{"formula": "TiMoPd4", "sg": "C2/m", "xc": "r2SCAN", "Debye temperature derived from elastic moduli [K]": 382.3}
{"formula": "EuSrTi₂O₆", "sg": "I4̄2m", "case": "(001)-plane biaxial strain: +1.5%", "xc": "OFR2", "density of states within about 0.2 eV of the Fermi energy [states/eV per atom]": 1.020, "spin polarization ratio near the Fermi energy [%]": 88.55, "maximum spin magnetic moment on a single atom [Bohr magnetons]": 6.261}
{"formula": "WCoNi6", "sg": "Fmmm", "xc": "EAM (force field)", "Hill shear modulus [GPa]": 63.04, "VRH Young's modulus [GPa]": 170.4, "Poisson's ratio (Hill)": 0.352, "polycrystalline longitudinal sound velocity [km s⁻¹]": 5.048, "transverse sound velocity vt of the polycrystalline aggregate [km s⁻¹]": 2.415, "Debye temperature derived from elastic moduli [K]": 359.0}
{"formula": "cesium thallium trichloride", "sg": "Pm3̄m", "xc": "PBEsol", "average volume per atom [Å^3/atom]": 32.4}
{"formula": "Föppl-structure lithium peroxide", "case": "initial structure: P63/mmc", "xc": "TM", "average volume per atom [Å^3/atom]": 7.9, "expt.": "volume 8.37 Å³/atom (diffraction)"}
{"formula": "Ni₂Fe", "sg": "P2/m", "case": "shear strain of +1.8% between the [010] and [001] directions", "xc": "EAM (force field)", "strain energy [meV per atom]": 1.582, "shear component of the stress tensor [GPa]": 2.692}
{"formula": "Ti₃MnPd₄", "sg": "P4/mmm", "xc": "SG4", "average volume per atom [Å^3/atom]": 14.4}
{"formula": "Cd₃Mg₃S₂Se₄", "sg": "P3m1", "xc": "r2SCAN", "electron effective mass m* [m_0]": 0.19}
{"formula": "Fe2V2O7", "sg": "C2/c", "xc": "PET-OMat-S (machine-learned potential)", "Hill shear modulus [GPa]": 27.52, "VRH Young's modulus [GPa]": 73.52, "Poisson's ratio (Hill)": 0.336, "polycrystalline longitudinal sound velocity [km s⁻¹]": 5.721, "transverse sound velocity vt of the polycrystalline aggregate [km s⁻¹]": 2.846, "Debye temperature derived from elastic moduli [K]": 390.2}
{"formula": "C₅H₄F₂OS₂", "sg": "C2/c", "case": "(100)-plane biaxial strain: +1.5%", "xc": "r2SCAN+D3(BJ)", "remark": "doubtful", "electron effective mass m* [m_0]": 2.72}
{"formula": "ZrTi₅S₈", "sg": "Cmmm", "case": "uniaxial strain ∥ [001]: +1.5%", "xc": "BEEF-vdW", "density of states within about 0.4 eV of the Fermi energy [states/eV per atom]": 0.788}
{"formula": "TaNbN₂", "sg": "P3m1", "xc": "r2SCAN", "density of states within about 0.2 eV of the Fermi energy [states/eV per atom]": 0.224}
{"formula": "Pt₃AgGa₂", "sg": "P4/mmm", "xc": "PBEsol", "average volume per atom [Å^3/atom]": 14.9}
{"formula": "Fe₃AlSiGe", "sg": "P4mm", "xc": "PET-OMat-S (machine-learned potential)", "average volume per atom [Å^3/atom]": 11.4}
{"formula": "AlB4N5", "sg": "I-4", "xc": "PBE0", "theoretical E_gap [eV]": 6.03}
{"formula": "Mn₅V₃", "sg": "Cmmm", "xc": "PBEsol", "spin polarization ratio near the Fermi energy [%]": 58.49, "maximum spin magnetic moment on a single atom [Bohr magnetons]": 1.732}
{"formula": "SbTeSe₄", "sg": "C2/c", "case": "(001)-plane biaxial strain: +0.75%", "xc": "r2SCAN+D3(BJ)", "longest center-to-vertex distance in the Te coordination polyhedron [angstrom]": 2.824, "perpendicular strain ε⊥ along the (001) normal [%]": -0.743}
{"formula": "Pt₇Mn₄", "sg": "P1̄", "xc": "PET-OMat-S (machine-learned potential)", "remark": "not the ground state", "lowest optical phonon frequency at Γ (imaginary shown as negative) [cm-1]": 57.94}
{"formula": "TiNb3Se8", "sg": "P-3m1", "case": "on the lattice of TiNb3S8", "xc": "LDA", "theoretical E_gap [eV]": 0.00}
{"formula": "In3Al4AsP6", "sg": "R3m", "xc": "PBEsol", "average volume per atom [Å^3/atom]": 22.8}
{"formula": "AtBr2F", "sg": "Cmc21", "xc": "LDA", "theoretical minimum direct energy gap [eV]": 0.756}
{"formula": "Mg₄PdCu₂", "sg": "R3̄m", "xc": "BEEF-vdW", "average volume per atom [Å^3/atom]": 18.1}
{"formula": "KRbLa₂O₄", "sg": "P6̄m2", "xc": "PBEsol", "ρ [g/cc]": 5.159, "average nearest-neighbor distance [angstrom]": 2.559, "lattice parameter along the a axis [angstrom]": 3.693, "unit-cell edge length c [angstrom]": 12.71, "average nearest-neighbor distance at the 6-coordinate K site [angstrom]": 2.872}
{"formula": "Sc₃Ga₂Al₂N₇", "sg": "R3m", "xc": "PET-OMAD-S (machine-learned potential)", "K0 [GPa]": 219}
{"formula": "YZn4Ga", "sg": "Cmmm", "xc": "PET-OMat-S (machine-learned potential)", "Hill shear modulus [GPa]": 37.40, "VRH Young's modulus [GPa]": 95.82, "Poisson's ratio (Hill)": 0.281, "polycrystalline longitudinal sound velocity [km s⁻¹]": 4.300, "transverse sound velocity vt of the polycrystalline aggregate [km s⁻¹]": 2.373, "Debye temperature derived from elastic moduli [K]": 303.2}
{"formula": "Zr₄TiTaN₆", "sg": "Amm2", "xc": "r2SCAN", "enthalpy of formation [eV/atom]": -1.79}
{"formula": "MgHgTe2", "sg": "C2/c", "xc": "MACE-MPA-0+D3(BJ) (machine-learned potential)", "average volume per atom [Å^3/atom]": 29.6}
{"formula": "TiCo", "sg": "Pm3̄m", "case": "uniaxial [111] strain of -3.6%, laterally clamped", "xc": "LDA (VWN)", "remark": "doubtful", "maximum spin magnetic moment on a single atom [Bohr magnetons]": 0.000}
{"formula": "SrW₂Se₆", "sg": "C2/m", "xc": "PET-MAD-S 1.6 (machine-learned potential)", "remark": "without LO-TO splitting", "maximum zone-center phonon frequency (no LO-TO splitting) [cm-1]": 301}
{"formula": "Sr2CuCrO3S", "sg": "Pmmn", "case": "spins up-down-up-down", "xc": "PBEsol", "maximum spin magnetic moment on a single atom [Bohr magnetons]": 2.662, "relative energy (ferromagnetic start = 0) [meV per Cr atom]": -2.220}
{"formula": "molybdenum ditelluride", "case": "two-dimensional structure, +3.2% in-plane biaxial strain", "xc": "PBEsol", "vacuum work function [eV]": 4.68}
{"formula": "Zr₂CoNiSb₂", "sg": "P4̄m2", "xc": "HSE06", "theoretical E_gap [eV]": 0.00}